First-principles data

We ran HSE06 hybrid DFT on BeCdSeTe (P3m1) and found that its calculated widest band gap in the vicinity of the Fermi level is 2.153 eV and its calculated highest occupied to lowest unoccupied eigenvalue gap is 2.153 eV.
We ran DFT (PBE) on a neutral Se antisite on the Pt site in PtSeTe (P3m1, trigonal) (calculated in a cell of 27 atoms) and found that its average displacement of first-nearest-neighbor atoms away from the defect site is 0.171 Å and its maximum change in position of a host atom is 0.228 Å.
When a neutral Ga antisite on the Te site (next to 4 Ga and 2 In) in ordered In0.5Ga0.5Te (P4/mmm, tetragonal) (calculated in a cell of 32 atoms) is calculated with r2SCAN meta-GGA, the N(E) within ~0.4 eV of EF is 0.351 states/eV per atom.
When Na2LiNi3O6 (P-1, triclinic) is calculated with DFT (PBEsol), the average volume per atom is 9.3 Å^3/atom.
We ran DFT (PBEsol) on an InGaAlSb3(100) slab (Imm2, orthorhombic) (8.9 Å slab) and found that its valence band maximum below the vacuum level is 4.62 eV.
We ran SCAN on an ordered Ga0.5Al0.5P(11-20) slab (P3m1, trigonal) (9.6 Å slab) (remark: doubtful: it includes the strain energy of another functional's geometry) and found that its surface formation energy is 0.91 J/m2.
We ran DFT (PBE) on Zr substituting for Hf in HfNb2CN2 (P-3m1) (1 in 4) (remark: doubtful: it includes the strain energy of another functional's geometry) and found that its substitution energy E_sub is -0.08 eV.
When CdZnSSe (R3m, rhombohedral) is calculated with PBEsol+D3(BJ), the calculated electronic band gap is 1.06 eV. Experimentally, Cd0.5Zn0.5S0.5Se0.5 (wurtzite, P63mc) has a band gap of 2.43 eV (film, 300 K, optical transmission).
We ran DFT (PBEsol) on an ordered NiGe0.5Si0.5(010) slab (Pmc21, orthorhombic) (16.8 Å slab) and found that its work function Φ is 4.19 eV.
When Li4RhH4 (I4/m, tetragonal) is calculated with r2SCAN meta-GGA, the N(E) within ~0.2 eV of EF is 0.127 states/eV per atom.
We ran DFT (PBEsol) on a TaSTe(001) slab (I-4m2, tetragonal) (5.2 Å slab) and found that its nearest-neighbor distance averaged over all atoms is 2.511 Å, its separation of the film's two opposite outermost atomic planes is 3.836 Å and its minimum nearest-neighbour distance is 2.356 Å.
When a MgSiO3(001) slab (C2/m, monoclinic) (16.5 Å slab) is calculated with revPBE, the calculated electronic band gap is 2.87 eV. In the lab, bulk MgSiO3 (enstatite, Pbca) shows a band gap of 8.8 eV (300 K, normal-incidence specular reflectance).
We ran MACE-MPA-0 (machine-learned potential) on the neutral N vacancy (site 5 of 8) in Hf2ZrSn3N8 (P1, triclinic) (28-site supercell, all Δμ = 0 relative to the elemental phases) and found that its energy of formation is 1.07 eV.
When a two-dimensional (2D) nanosheet of MgSn3O4 (I4mm, tetragonal) (1-layer) is calculated with rev-vdW-DF2, the cleavage energy Ecl is 0.35 J/m2.
When the neutral Te vacancy (site 2 of 6) in Bi5SbTe6 (P3m1, trigonal) (calculated in a cell of 36 atoms) is calculated with PBE+D3(BJ), the average displacement of first-nearest-neighbor atoms away from the defect site is -0.185 Å and the maximum change in position of a host atom is 0.198 Å.
We ran MACE-MPA-0 (machine-learned potential) on zinc-blende Si0.5Ge0.5 and found that its average volume per atom is 21.7 Å^3/atom.
We ran DFT-LDA on a hexagonal NiTe(10-10) slab (3.4 Å slab) and found that its N(E) within ~0.2 eV of EF is 0.677 states/eV per atom.
When GaAlO3 (R3c, rhombohedral) is calculated with DFT (PBEsol), the single-crystal elastic constant C44 is 109.2 GPa, the VRH Poisson's ratio is 0.273, the vL (polycrystal) is 8.642 km s⁻¹, the transverse acoustic velocity vT in polycrystalline form is 4.830 km s⁻¹ and the elastic Debye temperature θD is 766.4 K.
We ran DFT (PBEsol) on Hf2NbC3 (Immm) and found that its mass per unit volume is 11.44 g/cm^3, its nearest-neighbor distance averaged over all atoms is 2.263 Å, its lattice constant a is 3.215 Å, its lattice parameter b is 4.545 Å, its c lattice constant is 9.654 Å and its mean nearest-neighbour (NN) distance of hafnium for a coordination number of 6 is 2.281 Å.
When a two-dimensional (2D) nanosheet of VSnS4 (P2/m, monoclinic) (2-layer) is calculated with vdW-DF-cx, the N(E) within ~0.2 eV of EF is 0.384 states/eV per atom, the spin polarization near the Fermi level is 56.98 % and the max. atomic spin moment ms is 0.748 μ_B.
We ran MS2 on a LiAgCl2(110) slab (P4/mmm, tetragonal) (8.0 Å slab) and found that its valence band maximum below the vacuum level is 4.91 eV.
When Sb substituting for Hf in HfTi2VO8 (P2) (1 in 4) is calculated with DFT (PBEsol), the substitution energy E_sub is 6.43 eV.
When Ca8Bi3SbO2 (Amm2, orthorhombic) is calculated with SevenNet-0 (machine-learned potential), the transverse acoustic velocity vT in polycrystalline form is 2.074 km s⁻¹ and the elastic Debye temperature θD is 229.9 K.
When a (11-20)-cut slab of CaAl2Si2 (~8 Å thick, outermost Ca replaced by Mg) is calculated with HSE06 hybrid DFT, the calculated electronic band gap is 0.53 eV.
We ran HSE06@PBE on a Li2IrReO6(11-20) slab (R-3, rhombohedral) (5.1 Å slab) and found that its calculated direct band gap is 1.749 eV.
We ran DFT (PBEsol) on Na5Li3HfO6 (R3, rhombohedral) (remark: doubtful) and found that its directionally averaged hole effective mass (harmonic mean) is 3.464 m0.
We ran DFT (PBEsol) on a ferroelectric LiTaO3(11-20) slab (5.2 Å slab) and found that its valence band maximum below the vacuum level is 6.31 eV.
We ran DFT (PBEsol) on a sheet of 3R-MoS2 (R3m) (4 layers) (remark: doubtful) and found that its valence band maximum below the vacuum level is 5.13 eV. As measured, MoS2 (2H monolayer, P63/mmc) has an ionisation energy of 6.02 eV (monolayer, UPS).
When a (110) film of CuGaAl (about 8 Å thick, with In for the outermost Al) is calculated with DFT (PBEsol), the N(E) within ~0.2 eV of EF is 0.438 states/eV per atom.
When KIn3 (Fm-3m, cubic) is calculated with TPSS, the calculated electronic band gap is 0.00 eV.
When an Al2NP(100) slab (P-4m2, tetragonal) (8.9 Å slab) is calculated with r2SCAN meta-GGA, the calculated electronic band gap is 0.96 eV.
We ran MACE-MPA-0+D3(BJ) (machine-learned potential) on a neutral S vacancy (site 2 of 6) in Mo4S6SeTe (P3m1) (36-atom cell, from the pure elements) and found that its energy of formation is 3.11 eV.